compound & symmetry & case & functional & remark & result & lab value \\
\hline
tetragonal Mn2Rh3Au3 intermetallic & P-4m2, tetragonal & - & DFT-PBEsol & - & crystal density 14.26 g/cm^3; ⟨dNN⟩ 2.715 Å; lattice parameter along the a axis 3.886 Å; c lattice constant 7.784 Å; Rh-site bond length averaged over the 12 nearest neighbours 2.740 Å & - \\
rhombohedral gold indium bromide AuInBr4 & R-3m, rhombohedral & - & PBE+D3(BJ) & - & crystal density 6.269 g/cm^3; ⟨dNN⟩ 2.828 Å; lattice parameter along the a axis 4.078 Å; c lattice constant 69.67 Å; Br-site bond length averaged over the 3 nearest neighbours 2.830 Å & - \\
triclinic Se1 Te1 & P1, triclinic & P1 order with 33% unlike pairs & DFT-PBEsol & - & crystal density 6.143 g/cm^3; ⟨dNN⟩ 2.620 Å; lattice parameter along the a axis 4.183 Å; b 6.921 Å; c lattice constant 6.928 Å & - \\
tetragonal C2 Hf1 Si1 & P-4m2, tetragonal & - & DFT-PBE & - & crystal density 7.182 g/cm^3; ⟨dNN⟩ 2.009 Å; lattice parameter along the a axis 3.321 Å; c lattice constant 4.835 Å; Hf-site bond length averaged over the 4 nearest neighbours 2.155 Å & - \\
BiF5 & P63/mmc & - & r²SCAN+D3(BJ) & - & crystal density 4.972 g/cm^3; ⟨dNN⟩ 1.976 Å; c lattice constant 6.626 Å; Bi-site bond length averaged over the 5 nearest neighbours 1.979 Å & BiF5 (I4/m): density 5400 kg/m³ (298 K) \\
tetragonal ordered Sc0.5In0.5N & P4/mmm, tetragonal & - & DFT-PBEsol & - & crystal density 6.540 g/cm^3; ⟨dNN⟩ 2.276 Å; lattice parameter along the a axis 3.219 Å; c lattice constant 4.603 Å; In-site bond length averaged over the 6 nearest neighbours 2.284 Å & - \\
tetragonal CoNi2Al6 intermetallic & I4/mmm, tetragonal & - & DFT-PBEsol & - & crystal density 4.189 g/cm^3; ⟨dNN⟩ 2.431 Å; lattice parameter along the a axis 3.980 Å; c lattice constant 16.93 Å; average Al-site bond length (first coordination sphere) 2.626 Å & - \\
trigonal ordered K1.5Rb0.5CrO4 & P-3m1, trigonal & - & DFT-PBE & doubtful & crystal density 2.596 g/cm^3; ⟨dNN⟩ 1.962 Å; lattice parameter along the a axis 6.084 Å; c lattice constant 8.676 Å; Rb-site bond length averaged over the 6 nearest neighbours 2.797 Å & - \\
monoclinic S2 Se4 V1 Zr2 & C2/m, monoclinic & - & PBE+D3(BJ) & - & crystal density 5.239 g/cm^3; ⟨dNN⟩ 2.515 Å; lattice parameter along the a axis 18.52 Å; b 3.569 Å; c lattice constant 5.881 Å; ∠(a, c) of the conventional cell 90.09 ° & - \\
Zr4C3 & R-3m & - & DFT-PBEsol & - & crystal density 6.523 g/cm^3; ⟨dNN⟩ 2.270 Å; lattice parameter along the a axis 3.322 Å; c lattice constant 32.03 Å; average Zr-site bond length (first coordination sphere) 2.319 Å & - \\
monoclinic ordered In0.5Ga0.5Sb & Cm, monoclinic & - & DFT-PBEsol & - & crystal density 5.620 g/cm^3; ⟨dNN⟩ 2.694 Å & - \\
tetragonal ordered AlP0.2As0.8 & I-4, tetragonal & - & DFT (LDA) & - & crystal density 3.515 g/cm^3; ⟨dNN⟩ 2.404 Å; lattice parameter along the a axis 8.860 Å; c lattice constant 5.604 Å; Al-site bond length averaged over the 4 nearest neighbours 2.427 Å & - \\
monoclinic As2 Mg1 O7 Zn1 & C2, monoclinic & C2 order with 33% unlike pairs & DFT-PBEsol & doubtful: the cells may differ in a second way, such as a distortion that only some of them made, so their differences needn't come from the stated change & crystal density 4.497 g/cm^3; ⟨dNN⟩ 1.767 Å & - \\
hexagonal molybdenum boride MoB2 & P6_3/mmc, hexagonal & - & DFT-PBEsol & - & crystal density 7.223 g/cm^3; ⟨dNN⟩ 1.930 Å; lattice parameter along the a axis 3.000 Å; c lattice constant 13.87 Å; Mo-site bond length averaged over the 10 nearest neighbours 2.328 Å & MoB2 (AlB2 type, P6/mmm): density 7780 kg/m³ \\
cubic Laves phase DyAl2 & - & - & DFT-PBE & not the ground state & crystal density 5.845 g/cm^3; ⟨dNN⟩ 2.952 Å; lattice parameter along the a axis 7.895 Å; Dy-site bond length averaged over the 16 nearest neighbours 3.309 Å & density 5.965 g/cm³ (X-ray density), a = 7.842 Å (powder XRD) \\
trigonal Hg2 Se1 Sn1 Te2 & P-3m1, trigonal & - & DFT-r2SCAN & - & crystal density 8.527 g/cm^3; ⟨dNN⟩ 2.986 Å; lattice parameter along the a axis 4.283 Å; c lattice constant 10.47 Å; Hg-site bond length averaged over the 6 nearest neighbours 3.011 Å & - \\
AuCdSi8 & Cmmm & - & DFT-PBEsol & - & crystal density 4.936 g/cm^3; ⟨dNN⟩ 2.445 Å; lattice parameter along the a axis 4.767 Å; b 13.73 Å; c lattice constant 5.489 Å; Si-site bond length averaged over the 4 nearest neighbours 2.453 Å & - \\
monoclinic barium lead zinc sulfide BaPb7Zn4S12 & Pm, monoclinic & - & DFT-PBE & - & crystal density 6.163 g/cm^3; ⟨dNN⟩ 2.541 Å; lattice parameter along the a axis 8.568 Å; b 4.093 Å; c lattice constant 17.16 Å; ∠(a, c) of the conventional cell 90.21 ° & - \\
Bi2TiInO6 & Amm2 & - & DFT-PBEsol & - & crystal density 7.862 g/cm^3; ⟨dNN⟩ 1.987 Å; lattice parameter along the a axis 7.826 Å; b 5.885 Å; c lattice constant 6.205 Å; In-site bond length averaged over the 6 nearest neighbours 2.165 Å & - \\
monoclinic lithium chromium oxide LiCrO2 & C2/m, monoclinic & - & DFT-PBEsol & - & crystal density 4.462 g/cm^3; ⟨dNN⟩ 2.001 Å; lattice parameter along the a axis 4.849 Å; b 2.905 Å; c lattice constant 5.074 Å; ∠(a, c) of the conventional cell 108.7 ° & - \\
hexagonal K3Bi & P6_3/mmc, hexagonal & - & DFT-PBE & - & crystal density 2.903 g/cm^3; ⟨dNN⟩ 3.633 Å; lattice parameter along the a axis 6.237 Å; c lattice constant 11.08 Å; Bi-site bond length averaged over the 11 nearest neighbours 3.863 Å & density 2.98 g/cm³ (hexagonal, calculated density), a = 6.19, c = 10.95 Å (DO18) \\
cubic BSb & - & - & DFT-PBE & - & crystal density 6.002 g/cm^3; ⟨dNN⟩ 2.284 Å; lattice parameter along the a axis 5.274 Å; Sb-site bond length averaged over the 4 nearest neighbours 2.284 Å & - \\
L12 LaPb3 & Pm-3m & +1% biaxial strain in the (001) plane & DFT-r2SCAN & - & crystal density 10.36 g/cm^3; ⟨dNN⟩ 3.493 Å; shortest La–X distance (X in the first shell) 3.493 Å; longest La–X distance (X = first-shell neighbor) 3.534 Å; εzz (z normal to the (001) plane) -1.371 % & - \\
hexagonal I1 P1 W1 & P-6m2, hexagonal & - & rev-vdW-DF2 & - & crystal density 9.268 g/cm^3; ⟨dNN⟩ 2.631 Å; lattice parameter along the a axis 3.379 Å; c lattice constant 12.39 Å; P-site bond length averaged over the 3 nearest neighbours 2.448 Å & - \\
MnAu & Pm-3m & - & DFT-PBEsol & not the ground state & crystal density 13.16 g/cm^3; ⟨dNN⟩ 2.743 Å; lattice parameter along the a axis 3.168 Å; Mn-site bond length averaged over the 8 nearest neighbours 2.743 Å & a = 3.255 Å (β, CsCl type) \\
tetragonal indium telluride In2Te3 & I4_1/amd, tetragonal & - & PBE+D3(BJ) & - & crystal density 6.926 g/cm^3; ⟨dNN⟩ 3.059 Å; lattice parameter along the a axis 6.103 Å; c lattice constant 15.77 Å; shortest interatomic distance involving In 3.037 Å & In2Te3 (F-43m): density 5.8 g/cm³ \\
Heusler MnFe2Al & - & +2.4% uniaxial strain along [110] & DFT-PBEsol & not the ground state & crystal density 7.220 g/cm^3; ⟨dNN⟩ 2.416 Å; shortest Mn–X distance (X in the first shell) 2.415 Å; longest Mn–X distance (X = first-shell neighbor) 2.458 Å; mean transverse strain ε_trans -0.495 % & - \\
hexagonal bismuth vanadium sulfide BiVS4 & P-6m2, hexagonal & - & PBE+D3(BJ) & - & crystal density 5.364 g/cm^3; ⟨dNN⟩ 2.569 Å; lattice parameter along the a axis 3.418 Å; c lattice constant 11.88 Å; S-site bond length averaged over the 3 nearest neighbours 2.569 Å & - \\
Pb3Ge2Se5 & R-3m & - & DFT-PBEsol & - & crystal density 7.563 g/cm^3; ⟨dNN⟩ 2.905 Å; lattice parameter along the a axis 4.146 Å; c lattice constant 51.40 Å; Se-site bond length averaged over the 6 nearest neighbours 2.947 Å & - \\
tetragonal ordered Sn0.125Si0.375Ge0.5 & I-42m, tetragonal & - & DFT-PBE & - & crystal density 4.329 g/cm^3; ⟨dNN⟩ 2.459 Å; lattice parameter along the a axis 5.747 Å; c lattice constant 22.92 Å & - \\
tetragonal ordered SnHf0.5Zr0.5O3 & P4/mmm, tetragonal & - & DFT-PBEsol & - & crystal density 7.178 g/cm^3; ⟨dNN⟩ 2.228 Å; lattice parameter along the a axis 4.116 Å; c lattice constant 8.234 Å; Sn-site bond length averaged over the 12 nearest neighbours 2.911 Å & - \\
Ti3NbO8 & Immm & - & DFT-PBEsol & - & crystal density 4.707 g/cm^3; ⟨dNN⟩ 1.965 Å; lattice parameter along the a axis 5.932 Å; b 6.560 Å; c lattice constant 6.609 Å; Nb-site bond length averaged over the 6 nearest neighbours 1.990 Å & - \\